First-principles data

According to DFT-PBE, α-cristobalite SiO2 (-1.5% uniaxial strain along [001]) (remark: without LO-TO splitting) has a highest optical phonon frequency at Γ of 1167 cm⁻¹. Measurements on unstrained SiO2 (P41212) find a highest zone-centre phonon of 1196 cm⁻¹ (powder, infrared spectroscopy).
According to rev-vdW-DF2, Zn6SnSe7 [I4/mmm] (remark: doubtful: it includes the strain energy of another functional's geometry) has a formation energy from the elements of -0.42 eV per atom.
At the DFT-PBEsol level, Mg2MnSe3 [C2/m] (+1% biaxial strain in the (100) plane) shows a volume of 20.0 Å3/atom.
At the WC level, Mn2SiO4 [Fd-3m] (remark: not the ground state) shows a net magnetization of 1.38 μB per atom.
According to PET-OMat-S (machine-learned potential), TbCuIn [P-62m] (-1.5% biaxial strain in the (0001) plane) has an elastic strain energy of 3.185 meV atom⁻¹ and a mean in-plane stress (negative in compression) of -1.533 GPa.
According to DFT-r2SCAN, Ag4CrFe3O8 [C2/m] has a net magnetization of 0.12 μB per atom.
According to GFN1-xTB (tight binding), Ga2PAs [P3m1] (remark: without LO-TO splitting) has a highest optical phonon frequency at Γ of 301 cm⁻¹.
At the DFT-PBEsol level, Mg2SiO4 [P-3m1] (started as C2/m) shows a relative energy E_rel (reference: Pnma structure) of 222.6 meV atom⁻¹.
According to DFT-PBE, Ga2NP [P3m1] (P3m1 order with 38% unlike pairs) has a relative energy vs. the P3m1 ordering with 25% heteroatomic pairs of 9.494 meV atom⁻¹.
According to PET-MAD-S 1.6 (machine-learned potential), Pb6S5Se [P-6m2] has a lowest Γ-point phonon frequency excluding acoustic modes (imaginary reported as negative) of 21.86 cm⁻¹.
At the PET-OMAD-S (machine-learned potential) level, an atomically thin sheet of SnBiSbTe4 (+1.5% biaxial strain in its plane) shows an elastic strain energy of 2.314 meV atom⁻¹ and an average in-plane stress (tensile positive) of 1.057 N/m.
At the revTPSS level, YGaAlN3 [Imm2] shows a volume of 11.0 Å3/atom.